[SCAN] rock-salt BaS (space group Fm-3m): net moment = 0.00 μB/atom
[r2SCAN] Zn3Hf (space group #166): net moment = 0.00 μB/atom
[r2SCAN] Ta2ZrGe3 (space group #62): net moment = 0.00 μB/atom
[r2SCAN] ScCr2Co (space group F-43m): net moment = 0.05 μB/atom
[r2SCAN+rVV10] Au3YP2 (space group #164): net moment = 0.00 μB/atom
[r2SCAN] AuGeNbO5 (space group #147): net moment = 0.00 μB/atom
[r2SCAN] Fe2CoGe (space group F-43m): net moment = 1.47 μB/atom; vs measured: saturation moment per atom 1.25 μB (polycrystal, 5 K, SQUID magnetometry at 5 T)
[r2SCAN] AgGaSiO5 (space group C2/c): net moment = 0.00 μB/atom
[r2SCAN] Ir5Ni3Ba2 (space group #166) (remark: the magnetic order is undecided): net moment = 0.03 μB/atom
[r2SCAN+rVV10] Ti4CO2 (space group #166): net moment = 0.00 μB/atom
[r2SCAN+rVV10] CoZnAg2S3 (space group #6): net moment = 0.00 μB/atom
[r2SCAN+rVV10] GaBi2AgO5 (space group #129): net moment = 0.00 μB/atom
[r2SCAN+rVV10] PtSr3Te4 (space group #12): net moment = 0.00 μB/atom
[r2SCAN] V8Sr8O23 (space group #139) (remark: the magnetic order is undecided): net moment = 0.10 μB/atom
[r2SCAN+rVV10] Be8MgC3N2 (space group #119): net moment = 0.00 μB/atom
[r2SCAN+U] ReFeMg2O6 (space group #146): net moment = 0.30 μB/atom